Computed values

r2SCAN meta-GGA predicts that ordered Sn0.5Si1.5GeC (Pmm2) (+0.8% isotropic strain within the (001) plane) has a lattice constant a of 3.420 Å, a lattice constant b of 3.682 Å, a lattice constant c of 10.53 Å, a density of 4.663 g/cm³, a mean distance to the nearest neighbour of 2.129 Å and a shortest distance from Si to its first shell of neighbours of 1.961 Å.

DFT (PBE) gives Sc4Fe7Ge6 (Im-3m) an energy of formation of -0.4 eV/atom.

MACE-MPA-0 (machine-learned potential) predicts that Pb2ZrHfO6 (Pmm2) (+2% biaxial strain in the (001) plane) has an energy relative to the unstrained cell of 8.125 meV/atom and a mean in-plane stress, positive in tension of 4.392 GPa.

DFT (PBEsol) predicts that YScAlN3 (C2/m) (1.5 GPa) (remark: doubtful: the gap is so narrow that the bands may be inverted) has a mean electron mass of 0.27 m_e.

PET-OMat-S (machine-learned potential) predicts that MgZnPI (P3m1) (+1.6% isotropic strain within the (0001) plane) has an energy relative to the unstrained cell of 4.076 meV/atom and a mean in-plane stress, positive in tension of 1.336 GPa.

r2SCAN meta-GGA gives KGdIr2S6 (P4/mmm) (2 GPa) (remark: doubtful: the run may have ended in a false, metastable or unconverged electronic or spin state) a density of states within about 0.2 eV of the Fermi level of 1.189 states/eV per atom and a spin polarisation near the Fermi level of -3.01 %.

DFT-LDA predicts that WPCl (P-6m2) has a bulk modulus of 76 GPa.

DFT (PBEsol) predicts that Ga2NP (P3m1) (2.5 GPa) has a density of states within about 0.2 eV of the Fermi level of 0.081 states/eV per atom.

Measurements on TiO2 (P42/mnm) find a volume of 10.39 Å³/atom (300 K, diffraction). SevenNet-0+D3(BJ) (machine-learned potential) gives cubic TiO2 (Fm-3m) a volume of 9 Å³/atom.

PBEsol+D3(BJ) gives SiC (P63/mmc) a density of states within about 0.2 eV of the Fermi level of 0.113 states/eV per atom and an energy relative to the P63mc structure of 652.0 meV/atom.

PW91 gives Mo2CoNi (Pmmm) (remark: doubtful) a mean Fermi velocity of 3.207 10⁵ m/s.

PET-OMat-S (machine-learned potential) gives TaNbV (Imma) a shear modulus (Hill average) of 44.14 GPa and a Young's modulus (Hill average) of 122.3 GPa.